Simulation summary

PET-MAD-S 1.6 (machine-learned potential) gives PbGeC14 [Imm2, #44] a cell volume per atom of 8 A^3/atom. r2SCAN gives ordered Ge0.75Sn0.25S0.5Te0.5 [P4/mmm, #123] (at a pressure of 1 GPa) a cell volume per atom of 25 A^3/atom. r2SCAN gives rock-salt BaSe [Fm-3m] a B0 of 38 GPa. In experiments on it, the bulk modulus is 43 GPa (high-pressure x-ray diffraction). PBEsol predicts that tetragonal perovskite barium titanate has an a-axis lattice constant of 3.963 angstrom, a lattice parameter c of 4.061 angstrom, a crystal density of 6.072 g/cm³, a mean NN distance of 2.086 angstrom, a d_min(Ti–first shell) of 1.838 angstrom and a largest Ti–ligand distance in the first coordination shell of 2.223 angstrom. In the lab, BaTiO3 (P4mm) shows a = 3.99 Å (tetragonal perovskite, 300 K, single-grain synchrotron X-ray diffraction) and a density of 6.02 g/cm³ (perovskite). PBEsol gives La4Zr3O12 [R-3, #148] (-0.5% biaxial strain parallel to (0001)) a direction-averaged hole mass mh (harmonic mean) of 1.134 m_e, a strain-induced change in total energy of 0.815 meV atom⁻¹ and an average in-plane stress (tensile positive) of -1.725 GPa. PBEsol gives ordered TaSi0.5Ge0.5 [Pmm2, #25] (+0.5% uniaxial deformation along [010]) a largest Ta–ligand distance in the first coordination shell of 3.167 angstrom and an average lateral strain of -0.214 %. PBE predicts that ordered Sn0.75Ge0.25O2 [Immm, #71] has an a-axis lattice constant of 6.320 angstrom, a b of 6.715 angstrom, a lattice parameter c of 6.732 angstrom, a crystal density of 6.472 g/cm³ and a mean NN distance of 1.992 angstrom. PBE gives ordered Sn0.5Ge0.5O2 [P21212, #18] a theoretical bandgap energy of 1.0 eV.